- Hf2SSe2Te in P3m1, at a pressure of 1.5 GPa: PBE+D3(BJ) ΔV/V -3.784 %
- ε-iron monosilicide in P213, biaxial ε∥ = -0.8%, (001) plane: GW (G0W0 from PBEsol) calculated minimum direct band gap 0.247 eV; vs observed: unstrained FeSi (cubic FeSi (B20), P213): smallest direct gap 0.07 eV (single crystal, 7 K, spectroscopic ellipsometry)
- ZnTe in F-43m: LDA (remark: without LO-TO splitting) highest optical phonon frequency at Γ 190 cm⁻¹; vs observed: highest zone-centre phonon 176.8 cm⁻¹ (inelastic neutron scattering at room temperature)
- PtAgW2 in Pmm2: EAM (force field) (remark: without LO-TO splitting) highest optical phonon frequency at Γ 184 cm⁻¹
- SnHfS4 in P-3m1, -0.8% strain applied along the [11-20] axis: r2SCAN+D3(BJ) calculated minimum direct band gap 2.003 eV
- CuInO2 (copper indium oxide) in P4mm: PW91 calculated band-gap energy 0.00 eV
- Ag2K3Rb3O2 in Pmmm: PBE+D4 (remark: doubtful: the gap is so narrow that the bands may be crossed or inverted) calculated minimum direct band gap 0.101 eV
- wurtzite BeTe in P63mc, -2.25% biaxial strain in the (0001) plane: PBEsol a-axis length 3.859 Å, unit cell dimension c 6.571 Å, crystal density 5.355 g/cm³, mean nearest-neighbor separation 2.388 Å, shortest Be–neighbor distance in the first coordination shell 2.388 Å, d_max from Be to its first coordination shell 2.427 Å; vs observed: unstrained BeTe (zincblende, F-43m): density 5.09 g/cm³ (calculated density)
- Pt2Mn3W3 in P-6m2, biaxial ε∥ = -1.5%, (11-20) plane: PET-OMat-S (machine-learned potential) elastic strain energy 8.821 meV atom⁻¹, avg. in-plane stress (+ = tension) -6.913 GPa
- WTeO6 in P21: PBEsol (remark: doubtful) mean nearest-neighbor separation 1.876 Å
- B2 nickel monoaluminide in Pm-3m, at a pressure of 12 GPa: PBE+D2 V/N 11.0 A^3/atom; vs observed: NiAl (Pm-3m) at ambient pressure: volume 11.96 Å³/atom (diffraction)
- ordered AlAs0.5Sb0.5 in P-4m2: revPBE transverse wave speed cT in a polycrystalline solid 2.950 km/s, elastic-constant Debye temperature TD 324.0 K
- ordered Ge0.5Si0.5O2 in Cmmm: GW (G0W0 from PBE) calculated band-gap energy 5.54 eV
- Sn3HfSe8 in Pm-3m: PET-OMAD-S (machine-learned potential) E_form -0.29 eV per atom
- CaAl2ZrO6 in R32: SevenNet-l3i5 (machine-learned potential) lowest zone-center optical phonon frequency (negative if imaginary) -186.2 cm⁻¹
- GaS (gallium(II) sulfide), 2D sheet, both in-plane lattice constants changed by +2.4%: PBE electron affinity 4.40 eV
- CoPdSi4 in P4/mmm: r2SCAN DOS within ~0.2 eV of EF 0.208 states/eV per atom
- TaZr2GeO8 in P-4m2: PBEsol V/N 10.8 A^3/atom
- Si2N2O in Cmc21, -1.2% biaxial strain in the (010) plane: PBEsol V/N 11.8 A^3/atom; vs observed: unstrained Si2N2O (Cmc21): volume 11.70 Å³/atom (diffraction)
- ordered CdSe0.5Te0.5 in P-4m2, ε_biax = +3% in the (001) plane, all other strains zero: HSE06@PBE calculated band-gap energy 1.10 eV
- ZnRhP2 in R3m: PET-OMat-S (machine-learned potential) isotropic shear modulus μ (Hill approximation) 5.16 GPa, Young's modulus E in the Hill approximation 15.19 GPa, C11 120.5 GPa, C12 112.4 GPa, C13 63.06 GPa, C33 101.6 GPa
- K2TeBr3I3 in R3m: PBEsol (remark: doubtful) harmonic average of the effective mass of holes over crystal directions 0.910 m_e
- ZrHfAl4C5 in R3m, biaxial ε∥ = -1%, (0001) plane: PBEsol V/N 11.6 A^3/atom
- GeBi3SbSe7 in P3m1: optB88-vdW (remark: doubtful: the gap is so narrow that the bands may be inverted) harmonic average of the effective mass of holes over crystal directions 0.169 m_e